Sn2CuAu (space group P-6m2, No. 187), +1.6% biaxial strain in the (0001) plane; GGA-PBE; atomic volume 22 Å3/atom
CdI2-type FeBr2, on the lattice of CoBr2; rev-vdW-DF2; average nearest-neighbor distance 2.598 angstrom; average distance from the Fe site to its 6 nearest neighbors 2.598 angstrom
ZnSiN2 (space group P-6m2, No. 187); GGA-PBE; D(E) averaged from about 0.2 eV below to about 0.2 eV above EF 0.406 states/eV per atom; mean Fermi speed 3.427 10⁵ m/s
Zr2Ta3C5 (space group C2/m), +1.5% biaxial strain in the (001) plane; GGA-PBEsol; D(E) averaged from about 0.2 eV below to about 0.2 eV above EF 0.297 states/eV per atom; E(ε) − E(0) 10.23 meV/atom; average of the two in-plane principal stresses (tension taken as positive) 9.277 GPa
AgIn (space group P4/mmm), +2.4% biaxial strain in the (001) plane; GGA-PBE; D(E) averaged from about 0.2 eV below to about 0.2 eV above EF 0.373 states/eV per atom; mean Fermi speed 11.65 10⁵ m/s; average of the two in-plane principal stresses (tension taken as positive) 1.219 GPa
GaInS3 (space group R-3, No. 148); MACE-MPA-0 (machine-learned potential); C44 15.69 GPa
MnPtO2 (space group P4/mmm, No. 123); CHGNet 0.3.0 (machine-learned potential) (remark: doubtful: it relaxed to a cell whose proportions differ from the given one's by over 8%); atomic volume 12 Å3/atom
FeNi3 (space group I4/mmm, No. 139), +1.5% uniaxial strain along [110]; GGA-PBE; atomic volume 11 Å3/atom; vs measured: unstrained FeNi3 (Pm-3m): volume 11.14 Å³/atom (diffraction)
Ge2Ga2S5 (space group P-3m1, No. 164); SCAN; D(E) averaged from about 0.2 eV below to about 0.2 eV above EF 0.081 states/eV per atom
Zr3HfO8 (space group C2/m, No. 12); WC (remark: doubtful: it includes the strain energy of another functional's geometry); enthalpy of formation -3.6 eV per atom
AlGaB2N4 (space group P3m1, No. 156); PBE+D3(BJ); atomic volume 10 Å3/atom
half-Heusler ScAuSn (space group F-43m), +3% uniaxial strain along [001], other dimensions held; GGA-PBEsol (remark: doubtful: the gap is so narrow that the bands may be crossed or inverted); theoretical bandgap energy 0.1 eV
CoTlCsO2 (space group Cccm, No. 66); r2SCAN meta-GGA; max. atomic spin moment ms 2.540 μB
ZnCd4Se5 (space group I-4m2, No. 119), +0.8% uniaxial strain along [001]; Stillinger-Weber (force field); E(ε) − E(0) 0.341 meV/atom; uniaxial stress σ (positive in tension) 0.519 GPa
NaBe3MnF9 (space group P-6c2); r2SCAN meta-GGA; net spin moment 0.4 μB per atom
SnVTl4F12 (space group P-3m1, No. 164); DFT-LDA; density 7.502 g cm⁻³; average nearest-neighbor distance 2.098 angstrom; unit-cell edge length a 5.800 angstrom; length of lattice vector c 9.233 angstrom; average distance from the V site to its 6 nearest neighbors 1.834 angstrom
Ge5C7 (space group P3m1); GGA-PBE; atomic volume 12 Å3/atom
tetragonal spinel Mn3O4, +2% biaxial strain in the (100) plane, other dimensions held; GGA-PBEsol (remark: not the ground state); average nearest-neighbor distance 1.952 angstrom; shortest O–neighbor distance in the first coordination shell 1.935 angstrom; maximum distance from O to its first-shell neighbors 2.037 angstrom
W4SSe7 (space group P3m1, No. 156); DFT-LDA; theoretical minimum vertical band gap 1.179 eV
SnMgN2 (space group P3m1, No. 156); PET-OMat-S+D3(BJ) (machine-learned potential); atomic volume 14 Å3/atom
MgCdW2O8 (space group P2), +3.6% uniaxial strain along [001]; HSE06@PBE; theoretical minimum vertical band gap 4.845 eV
SnAgAu4La2 (space group R-3m, No. 166); MACE-MPA-0 (machine-learned potential); C44 8.65 GPa
VBaSe3 (space group P6_3/mmc, No. 194), no spin; GGA-PBEsol; D(E) averaged from about 0.2 eV below to about 0.2 eV above EF 0.904 states/eV per atom
MoWS2Te2 (space group P3m1, No. 156); rev-vdW-DF2; unit-cell edge length a 3.348 angstrom; length of lattice vector c 13.28 angstrom; density 7.717 g cm⁻³; average nearest-neighbor distance 2.532 angstrom; shortest W–neighbor distance in the first coordination shell 2.440 angstrom; maximum distance from W to its first-shell neighbors 2.723 angstrom
GeBiInTe4, isolated sheet, -0.5% biaxial strain in its plane; PBE0; theoretical minimum vertical band gap 1.687 eV
4Hc-TaSe2; DFT-LDA (remark: doubtful); D(E) averaged from about 0.4 eV below to about 0.4 eV above EF 0.671 states/eV per atom
ZnNi2O4 (space group Imma), -1.5% uniaxial strain along [100]; GGA-PBEsol; net spin moment 0.1 μB per atom
Al2AsSb (space group P-4m2, No. 115), -2% uniaxial strain along [100]; rVV10; effective mass of electrons 0.13 m₀
CrGa4 (space group Immm); GGA-PBE (remark: not the ground state); net spin moment 0.4 μB per atom
Ni6Ca2P5 (space group I4/mmm, No. 139), at 2 GPa; GGA-PBEsol; D(E) averaged from about 0.4 eV below to about 0.4 eV above EF 0.540 states/eV per atom
cubic ZrO2 (space group Fm-3m, No. 225), at 7.5 GPa; HSE06@PBE; theoretical minimum vertical band gap 5.723 eV; vs measured: ZrO2 (monoclinic, P21/c) at ambient pressure: smallest direct gap 5.3 eV (electron energy loss spectroscopy)
rock-salt AgCl (space group Fm-3m), +2.4% biaxial strain in the (111) plane; GGA-PBEsol; atomic volume 20 Å3/atom; vs measured: unstrained AgCl (Fm-3m): volume 21.33 Å³/atom (diffraction)